| Formula | Symmetry | Case | measured | Functional | Result |
|---|---|---|---|---|---|
| CdSeO3 | Pnma | - | a = 6.277, b = 8.085, c = 5.294 Å (298 K, diffraction, on the paper's own axes) | DFT (PBEsol) | lattice parameter along the a axis 6.285 Å; unit-cell edge length b 8.082 Å; c 5.320 Å; ρ_calc 5.884 g cm⁻³; mean NN distance 1.838 Å; average bond length from Cd to its 6 closest atoms 2.328 Å |
| dolomite CaMgC2O6 | R-3 | Ga substituting for C, 1 in 8 | - | r2SCAN meta-GGA | lattice parameter along the a axis 4.877 Å; c 15.94 Å; mean dopant–neighbour distance over the 3 closest atoms 1.758 Å; volume change per atom 2.751 % |